Simulation summary

Formula & Symmetry & Method & Result & expt. \\
\hline
BiMnO3 (bismuth manganite) & R3c & r²SCAN & maximum magnetic moment on an individual atom 3.42 μ_B; μ_0M_s 0.76 T; absolute value of the spin polarization at EF 100 %; energy of the lowest non-ferromagnetic order relative to the ferromagnetic state 58.2 meV per magnetic atom & BiMnO3 (monoclinic distorted perovskite, C2/c): saturation moment per atom 0.72 μB (ceramic, 5 K, magnetometry); BiMnO3 (monoclinic perovskite, C2): ordered moment 3.2 μB (for Mn, 20 K, neutron powder diffraction) \\
monoclinic arsenic selenide & - & diffusion Monte Carlo on cohesion (with LDA's fixed nodes) & diffusion Monte Carlo cohesive energy 2.80 eV atom⁻¹ & As2Se3 (phase not stated): cohesive energy 2.93 eV per atom (heats of formation) \\
Li2Ti2O5 (lithium dititanate) & Ccc2 & PBE & heat of formation -2.76 eV atom⁻¹ & - \\
Ru2SiSe4 & Fd-3m & r²SCAN & elastic shear modulus 38 GPa; Young's modulus 99 GPa & - \\